First-principles data

Formula  Space group  Case  experiment  Method  Remark  Result
TaNbO5  I4mm  -  -  r²SCAN  -  calculated smallest direct gap 1.692 eV
polar orthorhombic ZrO2  -  (001) in-plane biaxial strain of -2%  unstrained ZrO2 (Pca21): volume = 11.28 Å³/atom (diffraction)  CHGNet 0.3.0 (machine-learned potential)  -  volume 11.5 Å³ per atom
CsCl-type CaPd  Pm-3m  -  -  r²SCAN  doubtful: it includes the strain energy of another functional's geometry  formation energy -0.66 eV per atom
SnSi2O6  C2  -  -  SevenNet-l3i5+D3(BJ) (machine-learned potential)  -  volume 13.9 Å³ per atom
ordered W0.5Mo0.5S1.5Te0.5  P3m1  (0001) in-plane biaxial strain of -0.8%  -  MACE-MPA-0+D3(BJ) (machine-learned potential)  -  volume 18.8 Å³ per atom
PtCu6  R-3m  (0001) in-plane biaxial strain of -2%  -  EAM (force field)  -  energy relative to the unstrained cell 8.638 meV/atom; mean in-plane stress, positive in tension -6.113 GPa
MgY2GeS6  P-6m2  pressure: 2 GPa  -  LDA  -  density of states within about 0.2 eV of the Fermi level 0.338 states/eV per atom
ordered Sr0.5Ba0.5ZrO3  P4/mmm  -  -  GGA-PBE  -  calculated smallest direct gap 3.523 eV
ordered W0.75Mo0.25Se1.25Te0.75  P3m1  +4.5% [11-20]/[0001] shear strain  -  rev-vdW-DF2  -  energy relative to the unstrained cell 2.414 meV/atom; shear stress 0.704 GPa
TaPbS2  P6_3/mmc  -  -  r²SCAN  doubtful  density of states within about 0.2 eV of the Fermi level 0.356 states/eV per atom
Zr3Ge3N8  R3  (0001) in-plane biaxial strain of +2%  -  GGA-PBEsol  -  electron effective mass 1.63 electron masses
Sr2PtTeO6  I4/m  (100) in-plane biaxial strain of -1.5%  -  GGA-PBE  -  volume 13.7 Å³ per atom
LiC  Fm-3m  -  -  WC  doubtful: it includes the strain energy of another functional's geometry  energy relative to the Immm structure 1946 meV/atom
BiSbSeTe2  -  isolated sheet, uniaxial ε = +3% along the shortest lattice translation  -  GGA-PBE  -  ionization energy 5.19 eV
SnSi3  P-4m2  -  -  rSCAN  -  volume 23.4 Å³ per atom
Hf2Zr2CN3  R-3m  -1.5% biaxial strain in the (0001) plane  -  GGA-PBE  -  volume 11.9 Å³ per atom
ordered Mg0.5Zn0.5Al2O4  F-43m  pressure: 20 GPa  -  GGA-PBE  -  lattice constant a 7.932 Å; density 4.334 g/cm³; mean distance to the nearest neighbour 1.886 Å; shortest distance from Al to its first shell of neighbours 1.882 Å; longest distance from Al to its first shell of neighbours 1.887 Å; change in volume -8.557 %
MnSe2  Fd-3m  lattice parameters set to MnS2 values  MnSe2 (P-3m1): saturation moment per atom = 1.3 μB (monolayer, film, approximate, MBE-grown on GaSe-seeded GaAs)  HSE  -  magnetic moment 1.02 μB per atom
TiHf2Si6  C222  lattice parameters set to TiTa2Si6 values  -  GGA-PBEsol  -  density of states within about 0.2 eV of the Fermi level 0.365 states/eV per atom
wurtzite ZnS  P6_3mc  -  volume = 19.81 Å³/atom (diffraction)  PBEsol+D3(BJ)  -  volume 18.7 Å³ per atom
CsPbFBr2  P4/mmm  -  -  rev-vdW-DF2  -  volume 35.9 Å³ per atom
FeRu  Fd-3m  -  -  PET-OMat-S (machine-learned potential)  not the ground state  transverse speed of sound in a polycrystal 3.154 km/s; elastic Debye temperature 442.5 K
AgAu2In  F-43m  -  -  MACE-MPA-0 (machine-learned potential)  -  elastic constant C11 80.79 GPa; elastic constant C12 98.13 GPa; elastic constant C44 31.49 GPa
ordered Na0.5Li0.5AlS2  C222_1  -  -  optB88-vdW  -  hole mass (harmonic mean over directions) 1.074 m_e
HfSSe  P3m1  (0001) biaxial strain, ε∥ = +1%, ε⊥ = 0  -  PBE+D3(BJ)  -  energy relative to the unstrained cell 2.078 meV/atom; mean in-plane stress, positive in tension 1.522 GPa
YScInN3  I4mm  -  -  MACE-MPA-0 (machine-learned potential)  without LO-TO splitting  highest zone-center phonon 563 cm⁻¹
Zn4SnS6  Cc  -  -  GGA-PBEsol  -  mean distance from the Sn site to its 4 nearest neighbours 2.330 Å
CrVS4  P-6m2  (0001) in-plane biaxial strain of +1.5%  -  LDA  doubtful  energy relative to the unstrained cell 5.674 meV/atom; mean in-plane stress, positive in tension 3.808 GPa
RbMnVF6  Imma  -  -  PBE+U  -  largest spin moment on one atom 4.670 μB
HfSn3O6  P4/mmm  pressure: 6 GPa  -  GGA-PBEsol  -  lattice constant a 4.051 Å; lattice constant c 8.028 Å; density 7.947 g/cm³; mean distance to the nearest neighbour 2.174 Å; shortest distance from Hf to its first shell of neighbours 2.026 Å; longest distance from Hf to its first shell of neighbours 2.032 Å
Pb2AlTaO6  Fm-3m  -  -  r²SCAN+rVV10  -  calculated band gap 3.17 eV
LuNaAsCl  -  isolated sheet  -  r²SCAN+D4  -  mean in-plane Young's modulus of the sheet 52.16 N/m